DFT results

In the lab, unstrained VNi2 (Immm) shows a volume of 11.57 Å³/atom (diffraction). According to MEAM (force field), Pt2Mo-type VNi2 (space group Immm) (+2% uniaxial strain along [100]) has an average volume per atom of 12.2 Å^3/atom.

At the LDA level, InGa2Sb3 (space group P3m1) shows an average volume per atom of 29.6 Å^3/atom.